| Compound | Space group | Case | experiment | Theory | Result |
|---|---|---|---|---|---|
| 3C-SiC | F-43m | - | band gap 2.36 eV (3C, 300 K) | GW (G0W0 from r²SCAN) | calculated E_gap 2.57 eV |
| Ag2GaBSe4 | I-4 | (110) surface | - | DFT-r2SCAN | surface energy 0.55 J m⁻² |
| Na2Ti3O7 (disodium trititanate) | P21/m | - | formation enthalpy -3482 kJ/mol (298 K, Kubaschewski's thermochemical tables) | DFT-HSE06 | heat of formation -2.89 eV/atom |
| LiPd2Bi2 | Immm | - | - | DFT-r2SCAN | crystal density 10.59 g cm⁻³; energy relative to competing phases 44 meV/atom; cohesive energy 3.22 eV/atom; density of states at the Fermi level 0.31 per eV per atom |
| intermetallic Ti4MoIr3 | I4/mmm | O interstitial | - | DFT-r2SCAN | volume occupied by a single inserted O atom 8.7 Å3; net cell magnetic moment change ΔM for one added O atom 0.00 μ_B |
| perovskite lanthanum indium oxide | - | O self-interstitial | - | DFT-r2SCAN | binding energy of an extra oxygen atom to the host lattice -1.27 eV; volume occupied by a single inserted O atom 10.2 Å3; net cell magnetic moment change ΔM for one added O atom 0.00 μ_B |
| intermetallic PdCu6 | R-3m | - | - | DFT-r2SCAN | heat of formation -0.01 eV/atom |
| MnP2 (manganese diphosphide) | Pnnm | - | - | DFT-r2SCAN | average volume per atom 13.6 Å^3/atom |
| NbNiOs | P63/mmc | - | - | DFT-r2SCAN | crystal density 13.59 g cm⁻³; energy relative to competing phases -60 meV/atom; cohesive energy 6.70 eV/atom; density of states at the Fermi level 0.42 per eV per atom |
| Ba2TiSi2O8 | P4bm | - | volume 14.55 Å³/atom (diffraction) | DFT-r2SCAN | average volume per atom 14.7 Å^3/atom |
| Bi3TiNbO9 (bismuth titanate niobate) | P21 | - | - | DFT-r2SCAN | net spin moment 0.00 μB/atom |
| CaZr4(PO4)6 | R-3 | - | - | r²SCAN+rVV10 | average volume per atom 14.5 Å^3/atom |